First-principles data

Crystal, Symmetry, System, Functional, Result, expt.
titanium trisulfide, "P21/m, #11", "ε_biaxial = -1%, strain plane (001)", PBE+D3(BJ), lattice constant a 4.845 Å; lattice constant b 3.344 Å; lattice constant c 8.700 Å, "TiS3 (P21/m): a = 4.968, b = 3.401, c = 8.81 Å (295 K, powder X-ray diffraction, on the paper's own axes)"
Ga2SeS, P3m1, "Br substituting for S (site 4 of 4), 1 in 12", PBE+D3(BJ), lattice constant a 3.708 Å; mean distance from the doped site to its 3 nearest neighbours 2.668 Å; change in volume per atom 0.898 %, -
MoAlB MAB phase, "Cmcm, #63", "Ga(Al) center, with 10% gallium", r²SCAN, lattice constant a 3.206 Å; lattice constant b 13.95 Å; lattice constant c 3.102 Å; mean distance from the doped site to its nearest neighbour 2.345 Å; change in volume per atom -0.011 %, -
PtCoO2 delafossite, -, "N(O) center, with 7.14% nitrogen", PBEsol, lattice constant a 2.799 Å; lattice constant c 17.79 Å; mean distance from the doped site to its 4 nearest neighbours 1.864 Å; change in volume per atom -0.239 %, -
Pt2NiCu9, "P4/mmm, #123", "Au(Cu) center (site 4 of 4), with 5.56% gold", PBEsol, lattice constant a 3.672 Å; lattice constant c 10.84 Å; mean distance from the doped site to its 12 nearest neighbours 2.583 Å; change in volume per atom 2.032 %, -
ZnTe, F-43m, -, PBE, lattice constant a 6.162 Å, a = 6.1 Å (300 K)
Zr2GeSiO8, I-4, "Ta substituting for Zr (site 1 of 2), 1 in 4", PBEsol, lattice constant a 4.806 Å; lattice constant c 10.37 Å; mean distance from the doped site to its 8 nearest neighbours 2.157 Å; change in volume per atom -1.204 %, -
jadeite (NaAlSi2O6), -, -, PBE, lattice constant a 9.565 Å; lattice constant b 8.671 Å; lattice constant c 5.292 Å; density 3.212 g/cm³; mean distance to the nearest neighbour 1.731 Å; β of the conventional cell 107.8 °, "a = 9.428, b = 8.565, c = 5.226 Å (single crystal, single-crystal X-ray diffraction, on the paper's own axes), density 3.33 g/cm³ (jadeite, calculated from X-ray cell)"
monoclinic NiTi, -, -, PBEsol, lattice constant a 2.872 Å; lattice constant b 3.974 Å; lattice constant c 4.853 Å; density 6.679 g/cm³; mean distance to the nearest neighbour 2.509 Å; β of the conventional cell 106.9 °, "a = 2.884, b = 4.11, c = 4.665 Å (10 K, powder neutron diffraction, on the paper's own axes), density 6.45 g/cm³ (martensite)"
La2ScAlO6, R-3, "Zn substituting for Al, 1 in 4", PBEsol, lattice constant a 5.583 Å; lattice constant c 13.40 Å; mean distance from the doped site to its 6 nearest neighbours 2.014 Å; change in volume per atom 1.278 %, -
Mo3CP2, "R32, #155", -, PBEsol, lattice constant a 5.402 Å; lattice constant c 9.139 Å, -
NiCu, "P-6m2, #187", "Fe(Ni) center (site 3 of 3), with 20% iron", PBEsol, lattice constant a 2.474 Å; lattice constant c 20.59 Å; mean distance from the doped site to its 12 nearest neighbours 2.508 Å, -
CrAsBr, "R3m, #160", -, PBEsol, lattice constant a 7.091 Å; lattice constant c 17.05 Å, -
SnSi6Ge7, "C2, #5", -, PBEsol, lattice constant a 12.55 Å; lattice constant b 5.617 Å; lattice constant c 8.878 Å; β of the conventional cell 98.16 °, -
W3Mo2C2P3, P3m1, "Ta substituting for Mo (site 2 of 2), 25% Ta", r²SCAN, lattice constant a 3.094 Å; lattice constant c 15.54 Å; mean distance from the doped site to its 6 nearest neighbours 2.419 Å; change in volume per atom 0.941 %, -
LaRh2B2C, "I4/mmm, #139", "Ce(La) center, 1/5 substitution", PBEsol, lattice constant a 3.839 Å; lattice constant c 10.25 Å; mean distance from the doped site to its 4 nearest neighbours 2.633 Å; change in volume per atom -0.742 %, -